First-principles data

| Formula | Symmetry | System | experiment | Theory | Remark | Calculated energy band gap [eV] |
|---|---|---|---|---|---|---|
| InGaNSb(11-20) surface | R3m | 3.9 Å thick | - | PBE | - | 1.57 |
| chalcopyrite AgGaS2 | I-42d | (110) surface, 6.1 Å film | bulk AgGaS2 (chalcopyrite, I-42d): band gap 2.6 eV (direct, approximate) | PBE0@PBE | - | 3.67 |
| Hf2Ta3 | C2/m | (100) surface, 13.8 Å film | - | rev-vdW-DF2 | - | 0.00 |
| InAl2BSb4(11-20) surface | R3m | 8.4 Å thick | - | LDA | - | 0.56 |
| ordered Mg0.5Zn0.5Se(11-20) surface | P3m1 | 6.1 Å thick | - | HSE06 | - | 3.53 |
| Ge5S2Te3 | Cm | - | - | HSE06@PBE | - | 0.72 |
| orthorhombic GeS | - | atomically thin sheet, 4 layers thick | GeS (Pnma): band gap 1.6 eV (nanostructure, 60 layers, absorption edge) | rSCAN | - | 1.53 |
| Bi7Si | Pm-3m | - | - | RPBE | - | 0.00 |
| MnBi2Te4 | R-3m | - | band gap 0.17 eV (single crystal, 30 K, infrared interband onset) | LDA | doubtful: the gap is so narrow that the bands may be crossed or inverted | 0.09 |
| ordered Hg0.5Zn0.5Se0.5Te0.5(11-20) surface | P3m1 | 6.5 Å thick | - | HSE06+D3(BJ) | - | 2.14 |
| zinc-blende GaN | F-43m | (110) surface, 8.0 Å film | bulk GaN (zincblende, F-43m): band gap 3.23 eV (direct, modulated photoreflectance) | PBE0@PBE | - | 3.25 |
| ordered NbAs0.5P0.5(010) surface | Imm2 | 15.3 Å thick | - | PBEsol | - | 0.00 |
| SnS2 | I-42d | (110) surface, 7.8 Å film | SnS2 (P-3m1): band gap 2.1 eV (n-type) | PBEsol | - | 1.56 |
| Nb2V2CN3 | Cm | (010) surface, 6.1 Å film | - | r2SCAN | - | 0.00 |
| WCu(110) surface | Cmme | 10.2 Å thick | - | PBEsol | - | 0.00 |
| SrCa2F6 | Immm | (110) surface, 9.8 Å film | - | HSE06@PBE | - | 8.49 |
| Sn5ZnO6 | Pm | atomically thin sheet, 2 layers thick | - | HSE06@PBE | - | 1.80 |
| HfZrTiS6 | R3 | - | - | LDA | - | 0.40 |
| Sb2Se3 | - | sheet | - | HSE03 | - | 1.34 |
| TiCrBr6 | - | atomically thin sheet | - | LDA | - | 0.00 |
| GeSe2(110) surface | I-42d | 6.4 Å thick | bulk GeSe2 (P21/c): band gap 2.74 eV (at an unstated temperature) | LDA | - | 1.42 |
| R8 Ge | R-3 | (11-20) surface, 16.0 Å film, hydrogen-capped | - | PBEsol | - | 0.00 |
| ordered Mg0.5Zn0.5O(11-20) surface | P3m1 | 9.8 Å thick | Mg0.5Zn0.5O (alloy, P63mc): band gap 4.5 eV (film) | PBE0@PBE | - | 4.62 |
| MgPt2Al | - | (001)-oriented film, ~10 Å thick, indexed on the ordered crystal's axes | - | optB88-vdW | - | 0.00 |